Calculated properties

PBEsol predicts that CoGe4Hf4Ni3 (space group I-42m, tetragonal) (under biaxial strain of +1% in the (001) plane) has a density of states within about 0.4 eV of the Fermi level of 0.643 states/eV per atom, an energy relative to the unstrained cell of 2.380 meV/atom and a mean in-plane stress, positive in tension of 2.624 GPa.
r²SCAN+D3(BJ) predicts that GaS3Sb3Te3 (space group Pm, monoclinic) (uniaxially strained by -0.5% along [010]) has a lattice constant a of 6.975 Å, a lattice constant b of 3.918 Å, a lattice constant c of 10.31 Å, a density of 5.532 g/cm³, a mean distance to the nearest neighbour of 2.686 Å and a shortest distance from Te to its first shell of neighbours of 2.674 Å.
r2SCAN gives Ag4MnPd3 (space group Immm, orthorhombic) (ferromagnetic configuration) a density of states within about 0.4 eV of the Fermi level of 0.293 states/eV per atom, a spin polarisation near the Fermi level of -12.65 % and a largest spin moment on one atom of 4.248 μB.
Experimentally, F2Hg (Fm-3m) has a volume of 14.17 Å³/atom (diffraction). PBEsol predicts that F2Hg (space group P42/mnm, tetragonal) has a volume of 16.7 Å³/atom.